Within DFT (PBE), La3FeAl2O9 (space group P4/mmm) (remark: doubtful) is found to have a largest local magnetic moment (spin contribution) of 1.946 Bohr magnetons.
A nanosheet of Cl6 Co1 Ir1 (under an in-plane biaxial strain of +0.75%) was studied in TPSS, where its conduction band minimum below the vacuum level equals 5.37 eV.
When Co1 Fe1 (Pm-3m) is measured, the volume is 11.66 Å³/atom (diffraction). Within DFT (PBEsol), Co1 Fe1 (space group P-6m2, No. 187) (remark: doubtful: a missing or small moment may come from starting with too little spin, or none) is found to have a volume of 10.0 Å³ per atom.
Within PBE+D3(BJ), Hf1 S5 Se5 Sn3 Ti1 (space group P3m1, No. 156) (-2.25% isotropic strain within the (0001) plane) is found to have an energy difference ΔE with respect to the unstrained lattice of 10.99 meV per atom and an average in-plane stress (σ_xx + σ_yy)/2 (tensile > 0) of -3.424 GPa.
Within DFT (PBEsol), 6H-SiC (space group P63mc) (started as P63mc) is found to have an energy relative to the P3m1 phase of -0.19 meV per atom.
Within MACE-MPA-0 (machine-learned potential), Cd1 O3 Sn1 (space group C2/m, No. 12) is found to have a formation energy per atom of -1.52 eV/atom.
Within PET-OMat-S (machine-learned potential), As1 Ga3 In4 Sb6 (space group R3m, No. 160) (remark: without LO-TO splitting) is found to have a highest phonon wavenumber at q = 0 (without LO–TO splitting) of 228 cm⁻¹.
Al2 Rh1 Ru1 (space group Fm-3m, No. 225) was studied in DFT (PBEsol), where its crystal density equals 8.174 g/cm^3, its mean nearest-neighbour distance equals 2.572 Å, its cell length a equals 5.940 Å and its mean distance between the rhodium site and the 8 closest atoms equals 2.572 Å.
Within optB88-vdW, C6 Nb1 Ta2 Ti2 V1 (space group Amm2, No. 38) (-3% uniaxial strain parallel to [001]) is found to have a DOS near E_F (about ±0.4 eV) of 0.397 states/eV per atom.
Within r2SCAN meta-GGA, Br1 Cl2 Na3 (space group P-6m2, No. 187) (-1.5% isotropic strain within the (0001) plane) is found to have an energy difference ΔE with respect to the unstrained lattice of 2.762 meV per atom and an average in-plane stress (σ_xx + σ_yy)/2 (tensile > 0) of -0.939 GPa.
Au5 Pt6 Zn1 (space group P-6m2, No. 187) was studied in PW91 (remark: doubtful: it includes the strain energy of another functional's geometry), where its formation energy per atom equals -0.04 eV/atom.
Ge1 Sb2 Se1 Te3 (space group R3m, No. 160) (-2.25% uniaxial strain parallel to [11-20]) was studied in rev-vdW-DF2, where its energy difference ΔE with respect to the unstrained lattice equals 2.692 meV per atom and its tension-positive uniaxial stress equals -1.288 GPa.
Within DFT (PBEsol), Fe8 Hf2 Mo1 W1 (space group P3m1, No. 156) (remark: doubtful) is found to have a volume of 12.4 Å³ per atom.
O6 Pb2 Sn1 Ti1 (space group P4mm, No. 99) was studied in DFT (PBEsol), where its crystal density equals 8.627 g/cm^3, its mean nearest-neighbour distance equals 2.079 Å, its cell length a equals 3.993 Å, its c equals 8.175 Å and its mean distance between the tin site and the 5 closest atoms equals 2.023 Å.
Within DFT-LDA, ordered Cd0.5Zn0.5S (space group P-6m2, No. 187) (relaxed from orthorhombic Amm2) is found to have a formation energy per atom of -0.59 eV/atom.
Al5 Co1 Cu1 (space group Cm, No. 8) (-1.2% uniaxial strain parallel to [010]) was studied in DFT-LDA, where its DOS near E_F (about ±0.2 eV) equals 0.347 states/eV per atom, its energy difference ΔE with respect to the unstrained lattice equals 1.351 meV per atom and its tension-positive uniaxial stress equals -2.628 GPa.
K2BiAsSnS6 (space group P3) (+2% biaxial strain in the (0001) plane) was studied in r2SCAN meta-GGA, where its out-of-plane strain normal to (0001) equals -0.873 %.
Li2BiSbO6 (space group P4/m) (at 9 GPa) was studied in DFT (PBE), where its volume equals 11.7 Å³ per atom.
Within PET-OMat-S (machine-learned potential), ordered Hf0.5Ti0.5Si (space group P2_1/m, No. 11) (-1.2% isotropic strain within the (001) plane) is found to have a volume of 15.9 Å³ per atom.
Within SevenNet-l3i5 (machine-learned potential), Al1 As3 In2 (space group P3m1, No. 156) is found to have a volume of 27.6 Å³ per atom.
A sheet of ZrMoSe4 (+2% uniaxial strain in its plane, at right angles to a shortest lattice vector) was studied in GFN1-xTB (tight binding) (remark: doubtful: the gap is so narrow that the bands may be crossed or inverted), where its calculated E_g^dir equals 0.218 eV.
Within DFT (PBEsol), ordered Si0.25Ge0.75 (space group R3m, No. 160) is found to have a calculated E_g^dir of 0.340 eV.
ordered InP0.2As0.8 (space group I-4m2, No. 119) (+1.5% isotropic strain within the (001) plane) was studied in DFT (PBE), where its energy difference ΔE with respect to the unstrained lattice equals 2.730 meV per atom and its average in-plane stress (σ_xx + σ_yy)/2 (tensile > 0) equals 1.011 GPa.
Within PET-OMAD-S (machine-learned potential), Y2Sc2AlN5 (space group R3m) is found to have a G_H of 123.5 GPa, an aggregate Young's modulus Y (VRH) of 304.1 GPa, an elastic stiffness c11 of 355.4 GPa, an elastic stiffness c12 of 117.9 GPa, an elastic stiffness c13 of 89.05 GPa and an elastic stiffness c33 of 392.9 GPa.
Co3 Cu1 (space group P4/mmm, No. 123) was studied in EAM (force field) (remark: without LO-TO splitting), where its highest phonon wavenumber at q = 0 (without LO–TO splitting) equals 310 cm⁻¹.
Within r2SCAN meta-GGA, Fe1 Ni1 O3 (space group R-3, No. 148) is found to have a DOS near E_F (about ±0.2 eV) of 0.297 states/eV per atom, a DOS spin polarization near E_F of 99.98 % and a largest local magnetic moment (spin contribution) of 3.401 Bohr magnetons.
Within CHGNet 0.3.0+D3(BJ) (machine-learned potential), Cu2 In1 O4 Sc1 (space group P-31m, No. 162) (-1.5% uniaxial strain parallel to [0001]) is found to have a volume of 13.2 Å³ per atom.
When CuGaSe2 (I-42d) is measured, the volume is 21.76 Å³/atom (293 K, diffraction). chalcopyrite CuGaSe2 (space group I-42d, No. 122) was studied in revPBE+D3(BJ), where its volume equals 21.6 Å³ per atom.
Nb2 O6 V1 (space group P4_2/mnm, No. 136) was studied in r2SCAN meta-GGA, where its largest local magnetic moment (spin contribution) equals 2.350 Bohr magnetons.
α-CoSO4 ((100) biaxial strain, ε_∥ = +2.4%, ε_⊥ = 0) was studied in r2SCAN meta-GGA, where its calculated E_g equals 1.64 eV.
Within AM05, Au1 Cu1 O2 (space group R-3m, No. 166) is found to have a volume of 14.2 Å³ per atom.
Within DFT (PBEsol), Zr3HfO8 (space group Pmm2) (+1% uniaxial strain along [001]) (remark: doubtful) is found to have a hole conductivity effective mass (directional harmonic mean) of 1.211 m_e.